Task: estimate the DFT (r2SCAN) result for BaSrLaRuO₆ in F4̄3m (remark: not the ground state).
Answer: net magnetic moment μ 0.30 μB per atom

Task: estimate the SCAN+rVV10 result for L12 FePt₃ in Pm3̄m (under biaxial strain of -0.8% in the (001) plane) (remark: not the ground state).
Answer: net magnetic moment μ 1.12 μB per atom
Measurements on unstrained Fe0.25Pt0.75 (alloy, Fm-3m) find a saturation moment per atom of 0.94 μB (4.2 K, magnetization).

Task: estimate the optB88-vdW result for TiVO₄ in P2₁2₁2₁.
Answer: net magnetic moment μ 0.17 μB per atom

Task: estimate the mBEEF result for CoNi₈CuSn₂ in P3m1.
Answer: net magnetic moment μ 0.36 μB per atom

Task: estimate the DFT (LDA) result for NpAsTe in P4/nmm.
Answer: net magnetic moment μ 1.18 μB per atom

Q: What does DFT (PBEsol) give for MgMn₂NbO₆ in P1?
A: The net magnetic moment μ is 0.10 μB per atom.

Q: What does MS0 give for NiPd₃ in Cmmm (using the PtPd₃ cell parameters)?
A: The net magnetic moment μ is 0.54 μB per atom.

Task: estimate the WC result for Rh₄NiCu in P3m1 (-2.4% [0001] uniaxial strain).
Answer: net magnetic moment μ 0.23 μB per atom

Q: What does DFT (r2SCAN) give for Ag4Co in Ibam (-0.75% uniaxial strain along [100])?
A: The net magnetic moment μ is 0.38 μB per atom.

Q: What does DFT (PBEsol) give for MnRu2PtNi4 in P4/mmm?
A: The net magnetic moment μ is 0.21 μB per atom.

Task: estimate the DFT (LDA) result for IrCo₂ in P3̄m1 (+2.4% biaxial strain parallel to (0001), zero out-of-plane strain).
Answer: net magnetic moment μ 0.00 μB per atom

Q: What does MVS give for nickel orthosilicate spinel?
A: The net magnetic moment μ is 0.57 μB per atom.

Task: estimate the BLYP result for HfMn3Ga8 in P3m1 (at 3 GPa).
Answer: net magnetic moment μ 0.82 μB per atom

Task: estimate the DFT (LDA) result for RaCrS₂ in P4/nmm.
Answer: net magnetic moment μ 0.97 μB per atom

Q: What does DFT (PBEsol) give for HfTaTi₂O₈ in C2/m (under biaxial strain of +4.5% in the (001) plane)?
A: The net magnetic moment μ is 0.08 μB per atom.

Task: estimate the SCAN0 result for BeMn₂Se₂Te in P3m1 (remark: not the ground state).
Answer: net magnetic moment μ 1.67 μB per atom

Task: estimate the LDA (VWN) result for CrAu₂ in I4/mmm (+2.4% [001] uniaxial strain).
Answer: net magnetic moment μ 0.00 μB per atom

Q: What does DFT (PBEsol) give for FeCo₂PdN in P4/mmm?
A: The net magnetic moment μ is 1.19 μB per atom.

Task: estimate the DFT (PBEsol) result for NdSb2O4Cl in P4/mmm.
Answer: net magnetic moment μ 0.37 μB per atom

Q: What does DFT (PBEsol) give for Co₂Pt₂Cu₃ in C2/m (under biaxial strain of +0.75% in the (001) plane)?
A: The net magnetic moment μ is 0.55 μB per atom.

Task: estimate the DFT (PBEsol) result for InCoGaF6 in C2.
Answer: net magnetic moment μ 0.33 μB per atom

Task: estimate the DFT (PBEsol) result for GdSbSO2 in Cm.
Answer: net magnetic moment μ 1.40 μB per atom

Task: estimate the MS0 result for VO₂ (vanadium dioxide) in C2/m (using the MnO₂ cell parameters).
Answer: net magnetic moment μ 0.33 μB per atom

Task: estimate the DFT (r2SCAN) result for Co₃CuAl₂ in P3m1 (at a pressure of 4.5 GPa).
Answer: net magnetic moment μ 0.79 μB per atom

Task: estimate the DFT (PBEsol) result for Fe₅CoNi in Cm (under biaxial strain of -3% in the (100) plane).
Answer: net magnetic moment μ 2.13 μB per atom

Q: What does DFT (r2SCAN) give for FeCo2Ni2Pt in Amm2 (Amm2 order with 50% unlike pairs)?
A: The net magnetic moment μ is 1.42 μB per atom.

Q: What does DFT (PBEsol) give for WFe₃ in P4/mmm?
A: The net magnetic moment μ is 1.46 μB per atom.

Q: What does DFT (r2SCAN) give for Bi₂RuFeO₆ in P4/mmm (at a pressure of 5 GPa)?
A: The net magnetic moment μ is 0.62 μB per atom.

Q: What does MVS give for CrIr₃ in P6₃/mmc (+2.25% [0001] uniaxial strain, lateral dimensions fixed)?
A: The net magnetic moment μ is 0.33 μB per atom.

Q: What does BLYP give for Ni₇Ag₂ in P6̄2m?
A: The net magnetic moment μ is 0.44 μB per atom.

Q: What does DFT (PBEsol) give for Co8Pt in I4/mmm?
A: The net magnetic moment μ is 1.50 μB per atom.

Q: What does r²SCAN+rVV10 give for CoNi₁₂Au₃ in P4/mmm?
A: The net magnetic moment μ is 0.64 μB per atom.